DFT (PBEsol) run on monoclinic zirconium titanate (C2/m) finished: volume = 13.2 Å³ per atom
rigid-ion Morse (force field) run on Mg2Zn2SnGe3O12 (R3) finished: volume = 10.2 Å³ per atom
DFT (PBEsol) run on wurtzite gallium antimonide (P6₃mc) finished: volume = 28.5 Å³ per atom
RPBE run on tetragonal Li₄MgBi₃ (I4/mmm) finished: volume = 24.0 Å³ per atom
rev-vdW-DF2 run on rhombohedral SnBiSbTe₄ (R3m) finished: volume = 33.4 Å³ per atom
DFT (r2SCAN) run on trigonal PtAuBiSn (P3m1) finished: volume = 23.1 Å³ per atom
DFT (PBEsol) run on Li4GeO4 (Cmcm) finished: volume = 9.6 Å³ per atom [experiment: volume 9.60 Å³/atom (diffraction)]
DFT (PBE) run on trigonal Si₄Ge₃Sn (P3m1) finished: volume = 23.4 Å³ per atom
DFT (PBE) run on hexagonal CrTaC₂ (P-6) finished: volume = 10.6 Å³ per atom
DFT (r2SCAN) run on trigonal Al₂NP (P3m1) finished: volume = 14.9 Å³ per atom
DFT-LDA run on L12 AuCu₃ (Pm-3m) finished: volume = 12.4 Å³ per atom [experiment: volume 13.08 Å³/atom (diffraction)]
MACE-MPA-0 (machine-learned potential) run on PdSn (Pnma) finished: volume = 19.9 Å³ per atom [experiment: volume 18.74 Å³/atom (diffraction)]
SevenNet-l3i5+D3(BJ) (machine-learned potential) run on Mg7ZnS6SeTe (Cm) finished: volume = 23.5 Å³ per atom
DFT (PBE) run on spodumene (LiAlSi₂O₆) finished: volume = 10.1 Å³ per atom [experiment: volume 9.71 Å³/atom (54 K, diffraction)]
MACE-MPA-0 (machine-learned potential) run on Co2HfSi2 (I4/mmm) finished: volume = 13.5 Å³ per atom
DFT (PBE) run on CuPt-ordered GaAlAs₂ finished: volume = 23.7 Å³ per atom
MACE-MPA-0 (machine-learned potential) run on monoclinic Pd₃Pt₂NiSiGe₂ (Pm) finished: volume = 14.7 Å³ per atom
DFT (PBE) run on hexagonal tin diselenide (P6₂22) finished: volume = 43.0 Å³ per atom [experiment: SnSe2 (P-3m1): volume 25.64 Å³/atom (diffraction)]
DFT (PBEsol) run on tetragonal Au₂BrCl (I4₁md) finished: volume = 26.2 Å³ per atom
DFT (PBE) run on fluorite-type platinum dialuminide finished: volume = 17.5 Å³ per atom [experiment: volume 17.20 Å³/atom (diffraction)]
DFT (PBEsol) run on rhombohedral ScIn₃O₆ (R3) finished: volume = 12.5 Å³ per atom
SCAN run on cubic SiGe₇ (P-43m) finished: volume = 22.5 Å³ per atom
Stillinger-Weber (force field) run on monoclinic Zn₄CdS₄Se (Cm) finished: volume = 21.5 Å³ per atom
PET-OMAD-S+D3(BJ) (machine-learned potential) run on lithium fluoride finished: volume = 7.7 Å³ per atom [experiment: volume 8.17 Å³/atom (diffraction)]
SevenNet-0 (machine-learned potential) run on Al2TaNbO8 (Immm) finished: volume = 10.6 Å³ per atom
DFT (PBEsol) run on tetragonal In₅AlN₆ (P-4m2) finished: volume = 14.5 Å³ per atom
SevenNet-0 (machine-learned potential) run on rock-salt lead selenide (Fm-3m) finished: volume = 30.1 Å³ per atom [experiment: volume 28.71 Å³/atom (diffraction)]
DFT (PBEsol) run on La4N3HF2 (Pm) finished: volume = 16.9 Å³ per atom
SevenNet-0 (machine-learned potential) run on Hf3Ta9In10 (C2/m) finished: volume = 21.1 Å³ per atom
GFN1-xTB (tight binding) run on Al6GaBP8 (F-43m) finished: volume = 20.4 Å³ per atom
DFT-LDA run on brookite (titanium dioxide) finished: volume = 10.4 Å³ per atom [experiment: volume 10.72 Å³/atom (diffraction)]
PET-OMAD-S (machine-learned potential) run on tetragonal In₃P₂As (I-4m2) finished: volume = 26.3 Å³ per atom